{"formula": "Sb2S2Se", "sg": "R-3m", "observed": "Sb2S2Se (alloy, Pnma): band gap = 1.42 eV (film, optical transmission)", "xc": "r2SCAN+rVV10", "theoretical E_g (direct) [eV]": 0.626}
{"formula": "DyCoSi3", "sg": "I4mm", "xc": "PBEsol+DMFT", "remark": "4f levels left out", "theoretical band-gap energy [eV]": 0.00}
{"formula": "RuRhP", "sg": "F-43m", "xc": "GGA-PBEsol", "Debye temperature from elastic constants [K]": 407.5}
{"formula": "tetragonal scheelite BiVO4", "xc": "HSE", "theoretical E_g (direct) [eV]": 3.261}
{"formula": "La2TiNbGe2", "sg": "P-4m2", "case": "+2% biaxial strain in the (001) plane, other dimensions held", "xc": "r2SCAN+D3(BJ)+SOC", "density of states within about 0.2 eV of the Fermi energy [states/eV per atom]": 0.913, "E_strain [meV atom⁻¹]": 10.07, "average in-plane stress (σ_xx + σ_yy)/2 (tensile > 0) [GPa]": 3.357}
{"formula": "InAl3P4", "sg": "P-4m2", "xc": "evGW0@r2SCAN", "theoretical E_g (direct) [eV]": 2.427}
{"formula": "LuNbO4", "sg": "Cmc2_1", "xc": "GGA-PBEsol", "theoretical E_g (direct) [eV]": 3.203}
{"formula": "MgCu2SbS4", "sg": "I-42m", "xc": "PET-OMat-S (machine-learned potential)", "remark": "without LO-TO splitting", "highest phonon wavenumber at q = 0 (without LO–TO splitting) [1/cm]": 336}
{"formula": "Cd2SiTe4", "sg": "I-42m", "case": "on the lattice of Mg2SiTe4", "xc": "LDA", "theoretical band-gap energy [eV]": 1.44}
{"formula": "SrCuAgTe2", "sg": "I-4m2", "xc": "optPBE-vdW", "theoretical band-gap energy [eV]": 0.56}
{"formula": "Mg3ZnO4", "sg": "C2/m", "case": "-0.8% biaxial strain in the (010) plane", "xc": "SCAN0", "theoretical band-gap energy [eV]": 6.43}
{"formula": "TaPtS3Se", "sg": "P3m1", "xc": "HSE06+D3(BJ)", "remark": "doubtful: the cell is unstable against strain in DFT", "G_Hill [GPa]": 24.13, "E_VRH [GPa]": 63.82, "elastic modulus C11 [GPa]": 143.8, "elastic modulus C12 [GPa]": 63.79, "elastic modulus C13 [GPa]": 20.10, "elastic modulus C33 [GPa]": 81.57}
{"formula": "KNaMgTe2", "sg": "I-4m2", "xc": "LDA", "remark": "without LO-TO splitting", "highest phonon wavenumber at q = 0 (without LO–TO splitting) [1/cm]": 255}
{"formula": "LuBiV2O8", "sg": "I-4", "xc": "GGA-PBEsol", "remark": "doubtful", "effective mass of electrons [m_e]": 2.40}
{"formula": "YMnRuGe2", "sg": "F222", "xc": "HSE12", "V/N [Å³/atom]": 17.7}
{"formula": "Ti4PtLi", "sg": "P4/mmm", "xc": "HSE", "remark": "doubtful: it relaxed to a cell whose proportions differ from the given one's by over 8%", "density of states within about 0.2 eV of the Fermi energy [states/eV per atom]": 0.345}
{"formula": "Ca3Al2GaSi2NbO14", "sg": "C2", "xc": "GGA-PBEsol", "ΔH_f [eV per atom]": -2.94}
{"formula": "GaAsO4", "sg": "I4_1/amd", "xc": "HSE", "remark": "doubtful", "harmonic mean of the directional hole effective masses [m_e]": 2.121}
{"formula": "PtCu2Zn3", "sg": "P4/mmm", "case": "on the lattice of PtAu2Zn3", "xc": "r²SCAN", "remark": "without LO-TO splitting", "highest phonon wavenumber at q = 0 (without LO–TO splitting) [1/cm]": 153}
{"formula": "Rb2SCl6", "sg": "Fm-3m", "xc": "LDA", "min. optical phonon freq. at Γ (imag. as negative) [1/cm]": 64.71, "mean electronic dielectric constant ε_∞": 4.290, "long-wavelength refractive index n_∞ averaged over polarisation directions": 2.071, "linear birefringence (e-ray index minus o-ray index)": 0.000}
{"formula": "Sr2AuSb", "sg": "Amm2", "xc": "vdW-DF3-opt2", "bulk modulus [GPa]": 40}
{"formula": "HfZrSn2Se8", "sg": "I-4m2", "case": "on the lattice of HfZrSn2S8", "xc": "HSE", "theoretical E_g (direct) [eV]": 1.939}
{"formula": "Tl2SrPbBr6", "sg": "R3", "xc": "r²SCAN", "theoretical band-gap energy [eV]": 3.88}
{"formula": "Ga3P2As", "sg": "Pmn2_1", "case": "on the lattice of Al3P2As", "xc": "SOGGA11-X", "theoretical band-gap energy [eV]": 3.74}